Within N12, a (0 1 0)-oriented surface of Ba2GeO2S2 (space group P21/m, no. 11) (12.2 Å thick layer) is found to have a computed band gap of 3.32 eV.

Within DFT-HSE06, a thin film exposing the (11-20) face of Y2PtTe (thickness: approx. 12 Å, indexing: ordered cell, substitution: Ir for outermost Pt) is found to have a computed band gap of 0.00 eV.

A thin film exposing the (010) face of Bi5Sb7 (~13 Å slab cut parallel to {11-20} of the hexagonal parent structure, with Sn occupying the outermost Sb sites) was studied in DFT-HSE06, where its computed band gap equals 0.00 eV.

Within vdW-DF3-opt2, Zr2CoGa (space group P21/m, no. 11) is found to have a computed band gap of 0.00 eV.

In4GaP4Sb (space group Imm2, no. 44) was studied in DFT-HSE06, where its computed band gap equals 0.76 eV.

Within HSE12s, the (010) surface of LaZn5Ga2 (space group Immm) (14.1 Å film) is found to have a computed band gap of 0.00 eV.

Al2S2Te (space group C2/m, no. 12) was studied in HSE06+D3(BJ), where its computed band gap equals 1.33 eV.

Within DFT-r2SCAN, Cs2MgCdSbAs (space group I212121, no. 24) is found to have a computed band gap of 0.74 eV.

Within DFT-PBEsol, a (11-20)-oriented surface of Sc4C2SbTe (space group P-6m2, no. 187) (6.9 Å thick layer) is found to have a computed band gap of 0.41 eV.

The (001) surface of ZrPdSb (space group Pnma) (4.0 Å film) was studied in DFT-HSE06, where its computed band gap equals 0.00 eV.

A (0 1 0)-oriented surface of HfRhAs (space group Pnma, no. 62) (7.8 Å thick layer) was studied in DFT-HSE06, where its computed band gap equals 0.00 eV.

The (010) surface of Y2CrMoCSi2 (space group Cm) (9.3 Å film) was studied in DFT-r2SCAN, where its computed band gap equals 0.00 eV.

Within PBEsol+DMFT, Ni5AuCo2 (space group I4/mmm, no. 139) is found to have a computed band gap of 0.00 eV.

CsRb3Li2Sb2 (space group Pm, no. 6) was studied in DFT-HSE06, where its computed band gap equals 1.35 eV.

WPt3CuAg (space group I4/mmm) was studied in revTPSS, where its computed band gap equals 0.00 eV.

Within GW (G₀W₀@HSE06), Ba4O3 (space group P-43m, no. 215) is found to have a computed band gap of 0.56 eV.

Within DFT-PBEsol, a (1 0 0)-oriented surface of RbBaBr3 (space group Pmmn, no. 59) (4.9 Å thick layer) is found to have a computed band gap of 4.09 eV.

A (10-11)-oriented surface of hexagonal close-packed titanium (6.6 Å thick layer) was studied in HISS, where its computed band gap equals 0.00 eV. In the lab, bulk Ti (P63/mmc) shows a band gap of 0 eV (a metal, no gap).

Within r2SCAN+rVV10, a (1 1 0)-oriented surface of HfZrTi2N4 (space group P4mm, no. 99) (4.4 Å thick layer) is found to have a computed band gap of 0.00 eV.

A (11-20)-oriented surface of CoMoP2 (space group P63/mmc, no. 194) (8.2 Å thick layer) was studied in DFT-r2SCAN, where its computed band gap equals 0.00 eV.

Within WC, PtTiAl3 (space group P3m1, no. 156) is found to have a computed band gap of 0.00 eV.

A (0 1 0)-oriented surface of Pt5NiGe3 (space group Amm2, no. 38) (11.5 Å thick layer) was studied in WC, where its computed band gap equals 0.00 eV.

A (1 1 0)-oriented surface of MnFe2Ni3 (space group Amm2, no. 38) (6.1 Å thick layer) was studied in DFT-r2SCAN, where its computed band gap equals 0.00 eV.

Within DFT-HSE06, the (110) surface of HoVO4 (space group I41/amd) (10.0 Å film) is found to have a computed band gap of 4.24 eV. Experimentally, bulk HoVO4 (I41/amd) has a band gap of 3.79 eV (optical absorption).